Simulation summary

rock-salt InN (space group Fm-3m), +1.5% uniaxial strain along [001]
functional: LDA
remark: without LO-TO splitting
ω_max(Γ): 297 cm^-1
experiment: InN (F-43m): highest zone-centre phonon = 457 cm⁻¹ (film, Raman scattering)